First-principles data

Al6 As1 P1 S4 [No. 12] was studied in SOGGA11, where its atomic volume equals 16.9 Å3/atom.
low-temperature orthorhombic NaCN [No. 59] was studied in HSE06 hybrid DFT, where its atomic volume equals 16.2 Å3/atom.
Within HSE06 hybrid DFT, In2Ga3P3Bi2 [R3m] is found to have an atomic volume of 26.9 Å3/atom.
Within r2SCAN meta-GGA, Ga4 Mg4 N1 P3 [No. 107] is found to have an atomic volume of 17.8 Å3/atom.
Within HSE06 hybrid DFT, Hf2CuIn [P4/mmm] is found to have an atomic volume of 19.3 Å3/atom.
Within r2SCAN meta-GGA, WMoPtNi [Pmmm] is found to have an atomic volume of 14.2 Å3/atom.
LaZnAsO [R-3m] was studied in MACE-MPA-0 (machine-learned potential), where its atomic volume equals 19.6 Å3/atom.
MgCdSeS [I41md] was studied in DFT-LDA, where its atomic volume equals 19.5 Å3/atom.
At1 H2 Na3 [No. 139] was studied in r2SCAN+rVV10, where its atomic volume equals 20.6 Å3/atom.
Within DFT-LDA, La2LiCuSi2 [P-6m2] is found to have an atomic volume of 20.9 Å3/atom.
Li2Ga2Se3Te [C2] was studied in PET-MAD-S 1.6 (machine-learned potential), where its atomic volume equals 24.9 Å3/atom.
When Ti (P63/mmc) is measured, the volume is 17.66 Å³/atom (diffraction). Within AM05, α-Ti is found to have an atomic volume of 16.9 Å3/atom.
Zn2PBr [I-42d] (-1.5% uniaxial strain along [001]) was studied in r2SCAN+D3(BJ)-ATM, where its atomic volume equals 23.0 Å3/atom.
Br3 Cu1 Fr4 [No. 65] was studied in r2SCAN+D3(BJ), where its atomic volume equals 50.7 Å3/atom.
Y3LuGa4 [Cm] was studied in r2SCAN meta-GGA, where its atomic volume equals 23.4 Å3/atom.
Lu3 Mg1 O1 [No. 221] was studied in PET-OMAD-S (machine-learned potential), where its atomic volume equals 20.1 Å3/atom.
Measurements on unstrained SnO2 (P42/mnm) find a volume of 11.97 Å³/atom (diffraction). Within PET-OMat-S+D3(BJ) (machine-learned potential), tetragonal rutile SnO2 ((100) in-plane biaxial strain of -1.2%) is found to have an atomic volume of 12.3 Å3/atom.
SnGeO4 [I41md] was studied in r2SCAN+rVV10, where its atomic volume equals 10.6 Å3/atom.
Br1 N1 Th1 [No. 129] ((001) in-plane biaxial strain of -1%) was studied in DFT-LDA (remark: doubtful: it relaxed to a cell whose proportions differ from the given one's by over 8%), where its atomic volume equals 19.9 Å3/atom.
Within DFT-LDA, Ba2 F6 Zn1 [No. 164] is found to have an atomic volume of 13.4 Å3/atom.
When Hf3N4 (I-43d) is measured, the volume is 10.75 Å³/atom (diffraction). Within r2SCAN+D3(BJ), c-Hf3N4 is found to have an atomic volume of 10.7 Å3/atom.
B1 C1 Ti2 [No. 38] was studied in DFT-LDA, where its atomic volume equals 9.4 Å3/atom.
Within r2SCAN+SOC, LuSc2S4 [C2/m] is found to have an atomic volume of 20.9 Å3/atom.
Nb2 Pt1 [No. 140] ((001) in-plane biaxial strain of +1.6%) was studied in MS-PBEl, where its atomic volume equals 17.9 Å3/atom.